Computed values

Within MACE-MPA-0 (machine-learned potential), MgInAlO4 (R3m, rhombohedral) (uniaxial strain ∥ [0001]: +1%) is found to have a volume of 12 Å³/atom.

InSbO4 (C2/m) was studied in DFT-PBEsol (remark: doubtful), where its static permittivity equals 14.

Within hybrid DFT (HSE06), InGaS2 (Pmn2_1, orthorhombic) (uniaxial strain ∥ [010]: -1.6%) is found to have a calculated band gap of 2.9 eV.

Within MS-B86bl, Hf2NbC3 (P-3m1, trigonal) (uniaxial strain ∥ [0001]: +0.8%) is found to have a density of states within about 0.2 eV of the Fermi level of 0.253 states/eV per atom, an energy relative to the unstrained cell of 1.102 meV/atom and a uniaxial stress, positive in tension of 3.620 GPa.

Within AM05, Sc2Te (P4/nmm, tetragonal) is found to have a volume of 25 Å³/atom.

IrCuAl4 (P4/mcc, tetragonal) was studied in hybrid DFT (HSE06), where its energy of formation equals -0.4 eV/atom.

Ca8ZnAg3 (P422, tetragonal) was studied in DFT (r2SCAN) (remark: doubtful: the cell and its end members may not have kept one structure), where its energy of mixing from Ca2Ag and Ca2Zn in the I4/mcm structure equals 0.217 meV/atom.

Within hybrid DFT (HSE06), barium trisulfide (BaS3) (P-42_1m, tetragonal) (+0.5% (001) biaxial strain) is found to have a calculated smallest direct gap of 2.518 eV, an energy relative to the unstrained cell of 0.247 meV/atom and a mean in-plane stress, positive in tension of 0.399 GPa. Measurements on BaS3 (P-421m) find an optical gap of 2.6 eV (give or take 0.1, at room temperature, from a Tauc plot of transmittance, on a polycrystalline film).

Ti3MoGa2 (P4/mmm, tetragonal) was studied in DFT (LDA) (remark: doubtful: it includes the strain energy of another functional's geometry), where its energy of formation equals -0.4 eV/atom.

PtN2O2 (R-3m) (+4.5% biaxial strain in the (0001) plane) was studied in BEEF-vdW, where its calculated band gap equals 1.1 eV.

Within DFT-PBEsol, YCoAl5 (P4/mmm) (+3% uniaxial strain along [100], other dimensions held) is found to have a lowest optical phonon at the zone centre (negative if imaginary) of 146.7 cm⁻¹.

Zr2Co2Cu (Immm) was studied in hybrid DFT (HSE06), where its calculated band gap equals 0.0 eV.

WV (Fd-3m, cubic) was studied in DFT-PBEsol (remark: doubtful), where its mean Fermi velocity equals 5.230 10⁵ m/s.

Within HSE12, Sc3CuIn2Al3 (P-62m, hexagonal) is found to have a calculated band gap of 0.0 eV.

Within HISS, BaBiAs (P2_1/m, monoclinic) is found to have a calculated band gap of 0.0 eV.

ZrHfS3Te (P3m1) (-1% biaxial strain in the (0001) plane) was studied in DFT (LDA), where its density of states within about 0.2 eV of the Fermi level equals 0.285 states/eV per atom, its energy relative to the unstrained cell equals 2.283 meV/atom and its mean in-plane stress, positive in tension equals -1.440 GPa.